nickel orthoborate kotoite by r2SCAN+rVV10 (remark: in its own antiferromagnetic order) -> magnetization M 0.00 Bohr magnetons per atom
PrNi5 (P6/mmm) by GGA-PBE (remark: 4f moments left out) -> magnetization M 0.25 Bohr magnetons per atom
CdCl2-type cobalt chloride by RPBE (remark: it relaxed far from the starting structure) -> magnetization M 1.00 Bohr magnetons per atom
rhombohedral BiFeO3 (R3c) by r2SCANh (remark: in its own antiferromagnetic order) -> magnetization M 0.00 Bohr magnetons per atom [experimental value: BiFeO3 (perovskite): saturation moment per atom 0.01 μB (in a saturating field, 5 K, weak ferromagnetism of canted antiferromagnet, epitaxial film, SQUID magnetometry)]
T′-Nd2CuO4 (I4/mmm) by vdW-DF3-opt2 (remark: 4f moments left out) -> magnetization M 0.01 Bohr magnetons per atom
FeSO4 (Pnma) by optB88-vdW (remark: in its own antiferromagnetic order) -> magnetization M 0.00 Bohr magnetons per atom
rhombohedral Cr2O3 (chromia) (R-3c) by r2SCAN0 (remark: in its own antiferromagnetic order) -> magnetization M 0.00 Bohr magnetons per atom
Heusler Co2MnSi (Fm-3m) by BLYP -> magnetization M 1.25 Bohr magnetons per atom [experimental value: saturation moment per atom 1.27 μB (ground state)]
CsCl-type HfCo by r2SCAN+rVV10 -> magnetization M 0.48 Bohr magnetons per atom
hexagonal Sc5Pb3 (P63/mcm) by SCAN -> magnetization M 0.00 Bohr magnetons per atom
cubic Ni2TiAl (Fm-3m) by PBE+D3 -> magnetization M 0.00 Bohr magnetons per atom
trigonal TlAgSe2 (P-31m) by vdW-DF2 -> magnetization M 0.00 Bohr magnetons per atom
L12 TaRh3 by vdW-DF-cx -> magnetization M 0.00 Bohr magnetons per atom
1T-titanium ditelluride (P-3m1) by AM05 -> magnetization M 0.00 Bohr magnetons per atom
MgZn2-type ScOs2 by r2SCAN+D3 -> magnetization M 0.00 Bohr magnetons per atom
NiCr2O4 (Fd-3m) by r2SCAN+D3 (remark: D3 may have made this false; in its own antiferromagnetic order) -> magnetization M 0.00 Bohr magnetons per atom [experimental value: saturation moment per atom 0.0471 μB (spinel, 4 K)]
L10 FePt (P4/mmm) by OFR2 (remark: in its own antiferromagnetic order) -> magnetization M 0.00 Bohr magnetons per atom [experimental value: net moment 1.7 μB/atom]
orthorhombic GdPt (Pnma) by revPBE+D3 (remark: in its own antiferromagnetic order) -> magnetization M 0.00 Bohr magnetons per atom [experimental value: net moment 3.35 μB/atom (at 4.2 K, from the spontaneous magnetisation)]
cubic Ru2VSi (Fm-3m) by HSE (remark: in its own antiferromagnetic order) -> magnetization M 0.00 Bohr magnetons per atom
tetragonal CeC2 (I4/mmm) by r2SCAN-L (remark: in its own antiferromagnetic order) -> magnetization M 0.00 Bohr magnetons per atom
orthorhombic MoBr3 (molybdenum tribromide) (Pmmn) by PBE0 (remark: in its own antiferromagnetic order) -> magnetization M 0.00 Bohr magnetons per atom
monoclinic CrS (chromium(II) sulfide) (C2/c) by HSEsol (remark: in its own antiferromagnetic order) -> magnetization M 0.00 Bohr magnetons per atom
LiYbW2O8 (P2/c) by r2SCAN+rVV10 (remark: in its own antiferromagnetic order) -> magnetization M 0.00 Bohr magnetons per atom
cubic AlV4S8 (F-43m) by r2SCAN+D3 -> magnetization M 0.38 Bohr magnetons per atom
hexagonal Y5Pb3 (P63/mcm) by r2SCAN+D3 -> magnetization M 0.03 Bohr magnetons per atom
La3Se4 (I-43d) by GGA-PBE -> magnetization M 0.00 Bohr magnetons per atom
monoclinic MnPS3 (manganese phosphorus trisulfide) (C2/m) by GGA-PBEsol (remark: in its own antiferromagnetic order) -> magnetization M 0.00 Bohr magnetons per atom
L12-ordered CrPt3 by LAK (remark: in its own antiferromagnetic order) -> magnetization M 0.00 Bohr magnetons per atom [experimental value: net moment 0.63 μB/atom (from the magnetisation, on an annealed alloy)]
post-perovskite calcium iridate by LAK (remark: in its own antiferromagnetic order) -> magnetization M 0.00 Bohr magnetons per atom [experimental value: saturation moment per atom 0.008 μB (polycrystal, 5 K, SQUID magnetometry)]
cubic GdPd3 (Pm-3m) by LDA (remark: in its own antiferromagnetic order) -> magnetization M 0.00 Bohr magnetons per atom [experimental value: saturation moment per atom 1.75 μB (cubic AuCu3 type, 1.8 K, isothermal magnetisation)]
orthorhombic LuCoC2 (Amm2) by HSE -> magnetization M 0.00 Bohr magnetons per atom
L21 Pd2HfIn by optB86b-vdW -> magnetization M 0.00 Bohr magnetons per atom